HgAt [F-43m]; r2SCAN; cell volume per atom: 49.4 Å^3/atom
Ba2IrNiO6 [Fm-3m], biaxially strained by +3% in the (001) plane; PET-OMat-S (machine-learned potential); cell volume per atom: 14.0 Å^3/atom
K4Na2Li2TeSe3 [Fmm2]; r2SCAN; cell volume per atom: 28.3 Å^3/atom
Ni3Sn-type Ni3In, biaxially strained by +1.5% in the (11-20) plane; PET-OMat-S (machine-learned potential); cell volume per atom: 13.2 Å^3/atom
monoclinic Cu2SnS3; MACE-MPA-0+D3(BJ) (machine-learned potential); cell volume per atom: 19.5 Å^3/atom [measured: volume = 20.11 Å³/atom (diffraction)]
Li2TeIBr5 [Cm], -1% uniaxial strain along [100]; rVV10; cell volume per atom: 28.9 Å^3/atom
Ta2Nb4Mo5W [Cm]; PBEsol; cell volume per atom: 16.3 Å^3/atom
chalcopyrite CuInSe2 [I-42d]; PET-OMat-S (machine-learned potential); cell volume per atom: 25.4 Å^3/atom [measured: volume = 24.29 Å³/atom (diffraction)]
TaRhAu2 [P4/mmm]; r2SCAN; cell volume per atom: 16.4 Å^3/atom
Cu3Co [Pmmm]; rVV10; cell volume per atom: 11.9 Å^3/atom
CuAgGa4As2S4 [C222]; HISS; cell volume per atom: 20.9 Å^3/atom
In6NPSb4 [Pmm2]; HSE06; cell volume per atom: 29.3 Å^3/atom